Formula, Space group, Case, Method, Lattice constant a [angstrom], Lattice constant c [angstrom], Volumetric mass density [g/cm^3], Mean nearest-neighbour distance [angstrom], Shortest bond length from Pd to its first coordination sphere [angstrom], Distance from Pd to its farthest first-shell neighbor [angstrom], lab value
LaPd2P2, I4/mmm, +1.2% biaxial strain in the (001) plane, DFT-PBEsol, 4.206, 9.764, 7.953, 2.530, 2.479, 2.479, "unstrained LaPd2P2 (I4/mmm): a = 4.188, c = 9.857 Å"